First-principles data

Q: What does PBEsol+DMFT give for NiCo6Ag in P4/mmm?
A: The largest lasting moment of a d shell in the paramagnet is 1.275 μB, the largest instantaneous moment of a d shell is 1.746 μB and the mass enhancement of the quasiparticles is 3.063.

Task: estimate the GW (G₀W₀@PBE) result for hafnium germanate in I-4m2 (using the TiGeO4 cell parameters).
Answer: theoretical smallest direct gap 6.720 eV

Q: What does HSE06 give for Co2Pt2Ni3 in C2/m (uniaxial strain ε = +2.4% along [010]) (remark: doubtful: it relaxed to a cell whose proportions differ from the given one's by over 8%)?
A: The theoretical band gap is 0.00 eV.

Q: What does SOGGA give for Ni6Al5Ge in Cmmm (remark: doubtful: it includes the strain energy of another functional's geometry)?
A: The formation energy is -0.61 eV/atom.

Q: What does PBEsol give for Sn3Zn2SeTe4 in R3m (on the lattice of Pb3Zn2SeTe4)?
A: The density of states within about 0.2 eV of the Fermi level is 0.147 states/eV per atom.

Task: estimate the r2SCAN result for Sr2Ca2Sb2S in I4/mmm (under +6.75% shear between [001] and [110]).
Answer: hole mass (harmonic mean over directions) 0.369 m_e, energy relative to the unstrained cell 9.378 meV/atom and shear stress 1.343 GPa

Task: estimate the PET-MAD-S 1.6+D3(BJ) (machine-learned potential) result for ordered Mg0.25Cd0.25Hg0.5Te in R3m.
Answer: shear modulus (Hill average) 10.06 GPa, Young's modulus (Hill average) 27.84 GPa, elastic constant C11 58.39 GPa, elastic constant C12 33.19 GPa, elastic constant C13 28.57 GPa and elastic constant C33 62.35 GPa

Q: What does PBEsol give for copper(I) chromite in P63/mmc (under biaxial strain of +1.5% in the (0001) plane)?
A: The magnetic moment is 0.75 μB/atom.

Task: estimate the PBEsol result for CrPt7 in Fm-3m.
Answer: formation energy -0.10 eV/atom

Q: What does DD-r2SCANH give for AgInSe2 in P42/m?
A: The theoretical band gap is 3.98 eV.
Experiment gives AgInSe2 (chalcopyrite, I-42d) a band gap of 1.24 eV (direct).

Q: What does PBEsol give for NbMoSiC3 in P3m1 (P3m1 ordering, 14% unlike pairs)?
A: The theoretical band gap is 0.00 eV.

Task: estimate the RPA@PBEsol result for Pt2FeCo in Imm2 (remark: doubtful: it includes the strain energy of another functional's geometry).
Answer: formation energy -0.13 eV/atom

Task: estimate the r2SCAN result for SrCrFeP2 in I-4m2.
Answer: lattice constant a 3.773 Å, lattice constant c 12.27 Å, density 4.894 g/cm³ and mean distance to the nearest neighbour 2.474 Å

Task: estimate the PBEsol result for Li2ZnGeS2Se2 in Fmm2 (remark: doubtful).
Answer: hole mass (harmonic mean over directions) 0.844 m_e

Q: What does r2SCAN give for lead(II) carbonate in R32?
A: The volume is 14.9 Å³/atom.
Experimentally, PbCO3 (Pnma) has a volume of 13.50 Å³/atom (diffraction).

Q: What does r2SCAN give for Co2Ni9As in P4/mmm?
A: The formation energy is -0.04 eV/atom.

Q: What does r2SCAN give for AuIn2SnBi in P3m1 (-1.5% biaxial strain in the (0001) plane)?
A: The lattice constant a is 4.475 Å, the lattice constant c is 7.816 Å, the density is 9.242 g/cm³, the mean distance to the nearest neighbour is 2.870 Å, the shortest distance from Sn to its first shell of neighbours is 2.954 Å and the longest distance from Sn to its first shell of neighbours is 3.281 Å.

Task: estimate the AM05 result for Ag3CuS2 in I41/a (+1.6% biaxial strain in the (001) plane).
Answer: theoretical band gap 1.08 eV
Measurements on unstrained Ag3CuS2 (room-temperature tetragonal, I41/amd) find a band gap of 1.05 eV (powder, 300 K, diffuse reflectance).

Task: estimate the LAK result for CaCu in Pm-3m.
Answer: density of states within about 0.2 eV of the Fermi level 0.741 states/eV per atom and mean Fermi velocity 6.346 10⁵ m/s

Q: What does HSE06 give for Ag4La3SbO4S4 in I4mm?
A: The theoretical band gap is 2.69 eV.

Task: estimate the vdW-DF2 result for Hf2TiIrO8 in C2/m (-1.5% biaxial strain in the (001) plane).
Answer: magnetic moment 0.08 μB/atom

Q: What does r2SCAN give for EuNiGa6 in P4/mmm?
A: The density of states within about 0.2 eV of the Fermi level is 0.330 states/eV per atom, the shear modulus (Hill average) is 41.95 GPa, the Young's modulus (Hill average) is 107.4 GPa, the elastic constant C11 is 145.6 GPa, the elastic constant C12 is 33.52 GPa and the elastic constant C13 is 57.39 GPa.

Q: What does PBEsol give for zinc diarsenide in Pa-3?
A: The formation energy is 0.12 eV/atom.
As measured, ZnAs2 (P21/c) has a formation enthalpy of -7.6 kcal/mol, or -0.11 eV/atom (298 K).

Task: estimate the PBEsol+D3 result for Mg7Tl in P-6m2.
Answer: theoretical band gap 0.00 eV